Calculated properties

NaRhO2 (#160); r2SCAN meta-GGA; atomic volume 11.0 Å3/atom; vs lab value: NaRhO2 (R-3m): volume 10.75 Å³/atom (diffraction)
NaLiAgSb (F-43m); r2SCAN meta-GGA; atomic volume 20.0 Å3/atom
Ca2SbI (#166); r2SCAN meta-GGA; atomic volume 35.1 Å3/atom
Ca3PdAl3Ge2 (P-62m); r2SCAN+SOC; atomic volume 20.4 Å3/atom
Hg6S2Se3Te (#156); PET-OMat-S (machine-learned potential); atomic volume 30.5 Å3/atom
Sn2ZrSiO6 (#146); rVV10; atomic volume 15.7 Å3/atom
Rb2VCl3F (#71), +2.4% [001] uniaxial strain; DFT (PBEsol) (remark: not the ground state); atomic volume 24.7 Å3/atom
CdPtF6 (#148); DFT-LDA; atomic volume 12.1 Å3/atom; vs lab value: volume 13.82 Å³/atom (diffraction)
LuSbI6 (#5), (001) in-plane biaxial strain of +1%; HSE06+D3(BJ); atomic volume 39.6 Å3/atom
PbMnF6 (#148); DFT (PBEsol); atomic volume 15.3 Å3/atom
ScSnTe (#129), (001) in-plane biaxial strain of +0.5%; TM; atomic volume 24.6 Å3/atom
SnTiO3 (#11); r2SCAN meta-GGA; atomic volume 14.5 Å3/atom
tetragonal rutile SnO2; r2SCAN meta-GGA; atomic volume 12.1 Å3/atom; vs lab value: volume 11.97 Å³/atom (diffraction)
Ba2AlTaO6 (P4/mmm); DFT (PBEsol); atomic volume 12.7 Å3/atom
ZnTa2O6 (#44); AM05; atomic volume 12.1 Å3/atom; vs lab value: ZnTa2O6 (Pbcn): volume 11.32 Å³/atom (diffraction)
Cd8Al (#139); r2SCAN-L; atomic volume 21.7 Å3/atom
Al6As5Sb (#21), pressurized to 3 GPa; r2SCAN meta-GGA; atomic volume 23.0 Å3/atom
Ba2CuAgN (#123); SOGGA; atomic volume 23.5 Å3/atom
ordered Hf0.5Zr0.5SeS0.25Te0.75 (#6); r2SCAN+D3(BJ); atomic volume 27.5 Å3/atom
Cu5Si (#65); DFT-LDA; atomic volume 11.2 Å3/atom
PbGeSn2S3Se (#6); SOGGA; atomic volume 23.7 Å3/atom
ordered Zr0.5Hf0.5Ga3 (#123); SOGGA; atomic volume 16.5 Å3/atom
LiZrPtIn (#216), (001) in-plane biaxial strain of +1%; DFT (PBEsol); atomic volume 17.0 Å3/atom
Zn2ScPd2 (C2/m); HSE06 hybrid DFT; atomic volume 16.1 Å3/atom